| Compound | Space group | Case | Functional | Result | expt. |
|---|---|---|---|---|---|
| CsSrCu8 | Cmcm | - | PBE | volume per atom 20 Å^3/atom | - |
| Ac2C2Te(111) surface | C2/m | - | r2SCAN+rVV10 | work function φ 2.3 eV | - |
| Ba4Ca2Al9 | R-3m | - | r2SCAN | crystallographic density Dx 3.54 g/cm³; formation energy ΔEcp relative to the most competing phases 38 meV/atom; cohesive energy 3.26 eV atom⁻¹; density of states at the Fermi energy 0.54 per eV per atom | - |
| Tb2Ni3Be3 | Amm2 | - | PBEsol | ΔEf -0.3 eV atom⁻¹ | - |
| pyrite-type NiAs2(100) surface | Pa-3 | - | RPBE | ΔE_Cl (RPBE) -0.11 eV | - |
| Mg2Zr5C4N2 | R-3m | - | r2SCAN | ΔEf -1.1 eV atom⁻¹ | - |
| CAN-type SiO2 at 365 K and 1.5 bar | - | Xe alone | PBE-D4 | isosteric heat of adsorption 38.8 kJ mol⁻¹; diffusion barrier 0.111 RT; log10 of the Henry's law constant in mmol/(g bar) 1.67 | - |
| lorándite TlAsS2 | - | - | HSE06 | calculated E_gap 2.2 eV | band gap = 2.25 eV (lorandite, single crystal, polarized optical spectroscopy) |
| K2Cd2O3 | P21/c | - | HSE06 | calculated E_gap 1.9 eV | - |
| GaAlSe2 | R3m | - | HSE06+D3 | volume per atom 24 Å^3/atom | - |
| Sc3SnB(100) surface | Pm-3m | - | r2SCAN+rVV10 | surface formation energy 1.6 J m-2 | - |
| Na5IO6 | C2/m | - | r2SCAN+rVV10 | magnetization M 0.0 μB per atom | - |